Calculated properties

Formula  Symmetry  System  lab value  Method  Remark  Result
Nb3Rh  Pm-3n, #223  +1.5% biaxial strain in the (001) plane  -  HSE12+SOC  without LO-TO splitting  highest phonon wavenumber at q = 0 (without LO–TO splitting) 323 cm⁻¹
BaSrCuGe  R3m, #160  -  -  PET-MAD-S 1.6 (machine-learned potential)  -  bulk modulus B_0 18 GPa
Ta2Mo2CN3  Pmm2  -  -  SCAN  doubtful: it includes the strain energy of another functional's geometry  E_form -0.64 eV/atom
Ba2AsTaO6  Fm-3m  -  -  HSE06  -  computed E_g^dir 3.320 eV
chalcopyrite zinc silicon arsenide  I-42d, #122  at 2 GPa  -  optB88-vdW  -  average volume per atom 21.7 Å³/atom
VPb2Cl6  C2/m, #12  -  -  r2SCAN+rVV10  -  hole eff. mass (directional harmonic avg.) 2.271 m0; largest single-site spin moment (m_max) 2.600 μB
LiCuGa2Se2S2  C2, #5  -2.4% biaxial strain in the (010) plane  -  HSE06  -  longest Ga–X distance (X = first-shell neighbor) 2.399 angstrom; lattice strain perpendicular to the (010) planes 2.658 %
RuAl2  I4/mmm, #139  +2.25% uniaxial strain along [001]  unstrained RuAl2 (Fddd): band gap = 0.3 eV (polycrystal, 95% dense, Arrhenius fit of resistivity above 500 K)  N12  -  computed E_g 0.00 eV
Sr2PdPtGe6  Amm2, #38  -  -  PBEsol  -  unit cell dimension a 6.308 angstrom; cell parameter along the b axis 6.351 angstrom; c-axis lattice parameter 10.11 angstrom; mass per unit volume 7.486 g/cm3; mean nearest-neighbour distance 2.645 angstrom
CrAl4  Im-3m, #229  -  -  PBEsol  -  average volume per atom 18.0 Å³/atom
BaNi3  R-3m, #166  +1% uniaxial strain along [0001]  -  PBEsol  -  average volume per atom 18.8 Å³/atom
HgV2O6  Amm2  -  HgV2O6 (Pbca): volume = 11.69 Å³/atom (293 K, diffraction)  PBEsol  -  average volume per atom 17.7 Å³/atom
Cd4Pt2InAl  P-6m2, #187  -  -  HSE06  without LO-TO splitting  highest phonon wavenumber at q = 0 (without LO–TO splitting) 245 cm⁻¹
BaMn2Sb2  I4/mmm, #139  +3% uniaxial strain along [100]  -  HSE06  not the ground state; doubtful  average volume per atom 30.1 Å³/atom
W2IrRu  P4/mmm  -  -  r2SCAN  -  E_form -0.10 eV/atom
LaNi4Al  Cmmm, #65  -  LaNi4Al (alloy, P6/mmm): formation enthalpy = -283.2 kJ/mol (298.15 K, solution calorimetry in HCl)  PET-OMat-S (machine-learned potential)  -  E_form -0.47 eV/atom
TaSe4  P4/mcc  -  -  PBEsol  -  isotropic shear modulus μ (Hill approximation) 35.99 GPa; VRH-averaged elastic modulus E 89.11 GPa; elastic stiffness constant C11 121.4 GPa; elastic stiffness constant C12 30.88 GPa; elastic stiffness constant C13 16.71 GPa; elastic stiffness constant C33 138.9 GPa
NbCr2C2N  Amm2, #38  -  -  PBEsol  -  electronic density of states near the Fermi level (within about 0.2 eV) 0.299 states/eV per atom; isotropic shear modulus μ (Hill approximation) 226.3 GPa; VRH-averaged elastic modulus E 556.3 GPa; polycrystalline Poisson's ratio ν (Hill average) 0.229; longitudinal sound speed in the polycrystalline material 9.449 km s⁻¹; S-wave velocity of the polycrystalline material 5.600 km s⁻¹
Mo3S5Se  P3m1, #156  -  -  GFN1-xTB (tight binding)  doubtful: it relaxed to a cell whose proportions differ from the given one's by over 8%  average volume per atom 18.1 Å³/atom
Ga4As2BiP  I-4, #82  +0.8% biaxial strain in the (110) plane  -  r2SCAN  -  energy relative to the unstrained structure 1.384 meV per atom; mean in-plane normal stress in the tension-positive convention 1.138 GPa
LaAu2Zn3  P6/mmm, #191  -  -  SevenNet-l3i5 (machine-learned potential)  -  bulk modulus B_0 90 GPa
HfThI8  I-4m2, #119  -  -  PBEsol  -  orientationally averaged electronic relative permittivity ε_r,∞ 6.909; long-wavelength index of refraction (isotropic average) 2.629
TiAlTa2C4  P2/m  -  -  rev-vdW-DF2  -  electronic density of states near the Fermi level (within about 0.2 eV) 0.207 states/eV per atom
LaScCN2O2  P3m1, #156  -  -  HSE06+BSE  doubtful  exciton binding energy (lowest direct state) 0.490 eV; index of refraction n at a wavelength of 589 nm accounting for electron-hole attraction 2.188
BeHg3S4  I-42m, #121  -1% biaxial strain in the (001) plane  -  r2SCAN+D3(BJ)-ATM  -  average volume per atom 22.0 Å³/atom
Al2B  P-3m1, #164  on the lattice of Al2C  -  LDA  -  electronic density of states near the Fermi level (within about 0.2 eV) 0.351 states/eV per atom; mean Fermi velocity ⟨v_F⟩ 8.897 10⁵ m/s
ZrVI6  P-31m, #162  -  -  PBEsol+SOC  not the ground state  largest single-site spin moment (m_max) 2.382 μB; magnitude of the largest atomic orbital magnetic moment 0.018 μB
zirconium germanate  I-4m2, #119  -  -  rigid-ion Morse (force field)  doubtful: it relaxed to a cell whose proportions differ from the given one's by over 8%  lowest ω_opt(Γ) (< 0 if imaginary) 162.7 cm⁻¹
AgInSnTe2Se2  P1, #1  -  -  PBEsol+D3(BJ)  -  electron band mass 0.09 m0
VRhCo4  F-43m, #216  -  -  PBEsol+DMFT  -  largest long-lived d-shell local moment in the paramagnetic state 0.666 μB; largest equal-time local magnetic moment of any d shell 2.002 μB; mass enhancement m*/m 1.922
Zr2N  P-3m1, #164  -  -  LDA  -  electronic density of states near the Fermi level (within about 0.2 eV) 1.029 states/eV per atom; mean Fermi velocity ⟨v_F⟩ 2.513 10⁵ m/s
YZn3N3  P6_3/mmc, #194  -  -  r2SCAN  -  electron band mass 0.16 m0